Simulation summary

According to band alignment in G0W0 (on r2SCAN's bands), the (001) surface of monoclinic tristrontium aluminate (space group P2_1/c) (remark: the crystal distorts in a learned potential) has a G0W0 ionization potential of the most stable surface of 5.54 eV and a depth of the G0W0 conduction band minimum below the vacuum level at the most stable surface of 0.12 eV.
At the r2SCAN level, the (102) surface of cadmium germanium phosphide chalcopyrite shows a surface energy γ of 0.7 J m⁻².
At the evGW0 level, Ag2CdSiSeS3 (space group Cm) shows a calculated VBM–CBM gap of 2.2 eV.
According to r2SCAN, the (001) surface of tetragonal Er2Ba3O5Cl2 (space group I4/mmm) (atoms: as cut) (remark: 4f levels left out) has an ionisation potential from a semi-local functional of 5.73 eV and a χ (semilocal DFT) of 1.50 eV.
According to r2SCAN, tetragonal Ti4LiN5 (space group I4/m) has a ρ × λ of 12.8 10⁻¹⁶ Ω m², a resistivity–mean free path product along the most favorable axis of 8.7 10⁻¹⁶ Ω m², a worst-axis ρλ product of 16.9 10⁻¹⁶ Ω m² and a transport spin polarisation P_t (negative for minority spin) of 0.00 %.
According to r2SCAN, the (100) surface of monoclinic AlNi2CoSi5 (space group C2/c) (spin-paired calculation) has a surface energy γ of 1.7 J m⁻².
According to r2SCAN, tetragonal SnPb3Te4 (space group P4/mmm) has a formation enthalpy of -0.4 eV atom⁻¹.
According to r2SCAN+U, O'3-sodium nickel oxide has an oxygen evolution overpotential η of 0.89 V, a reaction free energy of the OH* → O* step of 2.12 eV and a ΔG_OH* of 1.72 eV.
According to a fit to the RPA's screening (on r2SCAN's bands), orthorhombic InZnAsTe (space group Pmn2_1) has an inverse screening length of 1.16 Å⁻¹.
At the r2SCAN level, the (10-10) surface of Nd6OsTe2 (space group P-62m) shows a surface energy γ of 0.6 J m⁻².
According to r2SCAN+rVV10, Rb2Te2 (space group Pbam) has a shear elastic modulus of 11 GPa and a Young modulus of 27 GPa.
According to r2SCAN, the (001) surface of monoclinic Sr3B2S6 (space group C2/c) has a surface energy γ of 0.3 J m⁻².
According to r2SCAN, tetragonal Ag2Mg9Ba (space group I4_1/amd) has a formation enthalpy of -0.1 eV atom⁻¹.
At the HSE06 level, tetragonal Ga2GeS (space group I-42d) shows a calculated E_g (direct) of 1.65 eV and a calculated E_gap with SO coupling of 1.62 eV.
In the lab, SnTiO3 (R-3) shows a band gap of 1.82 eV (powder, diffuse reflectance). According to HSE06, tetragonal SnTiO3 (space group I4/m) has a calculated VBM–CBM gap of 2.3 eV.
At the r2SCAN+rVV10 level, the (210) surface of cubic TaYbBa2O6 (space group Fm-3m) shows a surface energy γ of 1.5 J m⁻².